Calculated properties

formula, symmetry, system, functional, remark, result, experimental value
BiY2O2, I4/mmm, "sulfur substituting for oxygen (SO), 10% S", GGA-PBE, -, lattice parameter a 3.953 Å; c-axis lattice parameter 13.68 Å; average distance from the dopant site to its 4 nearest neighbors 2.514 Å; relative variation of the volume per atom 4.144 %, -
rutile VO2, P42/mnm, "neutral O vacancy, 24-atom cell, O-rich", GGA-PBEsol, -, formation enthalpy 3.91 eV, -
Ga3In4P6As, Cm, "carbon substituting for phosphorus (CP) (site 5 of 6), 1 in 12", PBE+D3(BJ), doubtful: it includes the strain energy of another functional's geometry, ΔE_sub 3.09 eV, -
L12 Pd3Fe, Pm-3m, "(111) surface, 8.8 Å film", MEAM (force field), -, surface energy γ 1.78 J/m², -
ScInN2, P-1, "neutral Sc vacancy (site 1 of 2), 24-atom cell", HSE, -, calculated largest eigenvalue gap in the neighborhood of the Fermi level 0.980 eV; calculated electronic gap between occupied and empty levels 0.000 eV; total spin moment ms of the cell 2.999 μB; maximum spin magnetic moment on a single atom 0.356 μB, -
GeZrO4, P4/nbm, -, PBE0@PBE, -, calculated electronic band gap 6.28 eV, -
PtNi2Al3, Cmmm, "(010) surface, 18.5 Å film", GGA-PBE, -, density of states within about 0.2 eV of the Fermi energy 0.391 states/eV per atom, -
Al3AsP2O12, C2, -, r²SCAN, doubtful, directionally averaged hole effective mass (harmonic mean) 7.363 m0, -
HfSiC2(11-20) slab, R3m, 5.0 Å film, GGA-PBE, -, electron affinity (EA) 3.62 eV, -
B2 AlRu, Pm-3m, -, GGA-PBE, -, lattice parameter a 3.003 Å; crystallographic density Dx 7.849 g/cm³; average nearest-neighbor distance 2.601 Å; minimum nearest-neighbour distance 2.601 Å, "a = 2.992 Å (quoted from Fleischer et al.), density = 7.87 g/cm³ (CsCl type (B2), theoretical density)"
α-MgCl2, R-3m, "2D sheet, 2 layers", HSE, -, calculated electronic band gap 7.41 eV, bulk MgCl2 (R-3m): band gap = 9.2 eV
AlN, -, "(110)-oriented film, about 11 Å thick, with Ga for the outermost Al", HSE, -, electron affinity (EA) 3.10 eV, -
HfSiO4(110) slab, F-43m, 8.8 Å film, GGA-PBE, -, "calculated direct gap Eg,dir 0.696 eV", -
TiBr3, R-3, "sheet, 2 layers", PBE+D3(BJ), -, average nearest-neighbor distance 2.571 Å; separation of the outermost nuclei along the surface normal 9.242 Å; mean layer spacing 6.218 Å, -
Al2PAs, R3m, "neutral Al-on-P antisite (site 2 of 2), 32-atom cell", GGA-PBE, -, average outward displacement of the defect's nearest neighbors 0.143 Å; largest atomic shift in the host crystal 0.162 Å, -
Ga2MgO4, I4_1/amd, "indium substituting for gallium (InGa), 1 in 8", GGA-PBE, -, calculated largest eigenvalue gap in the neighborhood of the Fermi level 2.699 eV; calculated electronic gap between occupied and empty levels 2.699 eV, -
Al2CuNiPt, P3m1, "neutral platinum monovacancy (VPt), 30-atom cell", GGA-PBEsol, -, density of states within about 0.4 eV of the Fermi energy 0.451 states/eV per atom, -
NbTaN2(10-10) slab, P-3m1, 7.5 Å film, WC, doubtful: it includes the strain energy of another functional's geometry, surface energy γ 2.50 J/m², -
RhPt, R-3m, -, GGA-PBE, -, density of states within about 0.2 eV of the Fermi energy 1.626 states/eV per atom; average electron speed at the Fermi level 4.395 10⁵ m/s, -
hexagonal close-packed Ni(10-10) slab, -, 10.6 Å film, r2SCAN+rVV10, -, work function Φ 4.86 eV, Ni (Fm-3m): work function = 5.22 eV
AlAs, -, -, GGA-PBE, -, calculated electronic band gap 1.50 eV, "band gap = 2.15 eV (zincblende, 300 K, indirect)"
Al4GaAs4Sb(11-20) slab, R3m, 4.1 Å film, GGA-PBE, -, "calculated direct gap Eg,dir 1.873 eV", -
M'-YTaO4, P2/c, "(010) surface, 5.5 Å film", PBE0@PBE, -, electron affinity (EA) 1.95 eV, -
R8 Si(11-20) slab, -, "7.0 Å film, hydrogen-capped", r²SCAN, -, calculated electronic band gap 1.51 eV, "bulk Si (phase not stated): band gap = 1.12 eV (298 K, indirect, bulk)"